Computed values

formula; space group; case; experiment; method; remark; result
In3PAsSb; Imm2; -; -; revPBE; -; formation energy from the elements -0.20 eV/atom
HfVO4; P2_1/c; -; -; DFT (r2SCAN); -; "spin polarization P close to the Fermi level 99.66 %; largest single-site spin moment (m_max) 1.020 μB"
Au3InGa2C3; P-62m; -; -; PET-MAD-S 1.6 (machine-learned potential); -; formation energy from the elements 0.50 eV/atom
K2CoTiO4; Pmm2; -; -; vdW-DF-C09; -; calculated band-gap energy 0.00 eV
Y2CrMnO6; P-6m2; +1.2% biaxial strain in the (10-10) plane; -; MACE-MPA-0 (machine-learned potential); -; cell volume per atom 13.1 A^3/atom
Li6NI3; I4/m; -; -; HSE06@PBE; -; calculated minimum direct band gap 3.732 eV
Sc3Ga2AlN6; Cm; at 8 GPa; -; DFT-PBE; -; cell volume per atom 11.9 A^3/atom
Sb2CO5; Imm2; -; -; MACE-MPA-0 (machine-learned potential); doubtful: it includes the strain energy of another functional's geometry; formation energy from the elements -1.31 eV/atom
VSiC2; P3m1; -; -; DFT (r2SCAN); -; B0 218 GPa
Zr3CN2; C2/m; C2/m order with 50% unlike pairs; -; DFT-PBE; -; "density of states within about 0.4 eV of the Fermi energy 0.295 states/eV per atom; ΔE relative to the C2/m ordered structure (44% unlike pairs) 0.696 meV atom⁻¹"
calcite-type gallium borate; R-3c; -; volume = 8.53 Å³/atom (100 K, diffraction); SevenNet-l3i5 (machine-learned potential); -; cell volume per atom 8.9 A^3/atom
Zn5S3Se2; R3m; +1.5% biaxial strain in the (10-10) plane; -; Stillinger-Weber (force field); -; cell volume per atom 21.3 A^3/atom